Computed values

Measurements on unstrained TiPbO3 (P4mm) find an electronic permittivity of 6.25 and a refractive index of 2.668 (ceramic, at 633 nm, 300 K, ellipsometry). Within PBEsol, tetragonal TiPbO₃ (+3% axial strain in the [110] direction) is found to have a one-third of the trace of the high-frequency dielectric tensor of 7.488 and an orientationally averaged refractive index in the long-wavelength limit of 2.736.
When unstrained CdS (P63mc) is measured, the C12 is 54 GPa and the C13 is 47.9 GPa. When unstrained CdS (greenockite, P63mc) is measured, the C33 is 94.4 GPa (single crystal, 298 K). When unstrained CdS (hexagonal, P63mc) is measured, the shear modulus is 15 GPa (293 K, polycrystal average from single-crystal data), the Young's modulus is 42 GPa (293 K, polycrystal average from single-crystal data) and the C11 is 85.65 GPa (single crystal, 298 K). Within PET-OMat-S (machine-learned potential), CdS (space group P63mc) (on the lattice of CdSe) is found to have an isotropic shear modulus μ (Hill approximation) of 17.98 GPa, a Young's modulus (Voigt–Reuss–Hill average) of 44.04 GPa, an elastic constant C11 of 52.06 GPa, an elastic constant C12 of 16.81 GPa, an elastic constant C13 of 11.52 GPa and an elastic constant C33 of 56.31 GPa.
In the lab, Al0.8In0.2N (alloy, P63mc) shows a band gap of 4.44 eV (film, in the basal plane, 300 K, spectroscopic ellipsometry). Within PBEsol0, rhombohedral InAl₄N₅ (space group R-3m, rhombohedral) is found to have a computed electronic band gap of 4.9 eV.
Na2Zn2O3 (space group P21/c) (-1.2% biaxial strain in the (100) plane) was studied in r2SCAN, where its directional harmonic mean hole mass ⟨1/mh*⟩⁻¹ equals 0.783 m₀.